First-principles data

AlTi2C MAX phase in P6_3/mmc, hexagonal, W substituting for Al (W_Al), on 1 of 8 sublattice sites by HSE06 => energy of substitution 2.97 eV
PbSbO2I(010) in P2_1/m, monoclinic, 10.6 Å slab by HSEsol => calculated bandgap energy 3.11 eV; vs measured: bulk PbSbO2I (alloy, I4/mmm): band gap = 2.48 eV (UV/Vis diffuse reflectance)
ZnNiCaSr(11-20) in R3m, rhombohedral, 6.3 Å slab by r2SCAN+rVV10 => work function φ 3.05 eV
Mo2TaTi2(0001) in R-3m, rhombohedral, 4.6 Å slab by r2SCAN+SOC => work function φ 3.66 eV
TiIrCuAl in F-43m, (110) surface, 8.5 Å film by r2SCAN+D3(BJ)-ATM => work function φ 4.39 eV
GaAlSeSTe in Cc, monoclinic by mBJ (remark: doubtful) => harmonic average of the effective mass of holes over crystal directions 1.950 m_0
SnPd2SrAs in P4/nmm, tetragonal, neutral vacancy on the Sn sublattice (V_Sn), 30-atom supercell by PBEsol (remark: doubtful: it relaxed to a cell whose proportions differ from the given one's by over 8%) => mean density of states in a window of roughly ±0.4 eV centred on E_F 0.457 states/eV per atom
PdPt4Zr in Cmcm, orthorhombic by r2SCAN => mean density of states in a window of roughly ±0.4 eV centred on E_F 0.585 states/eV per atom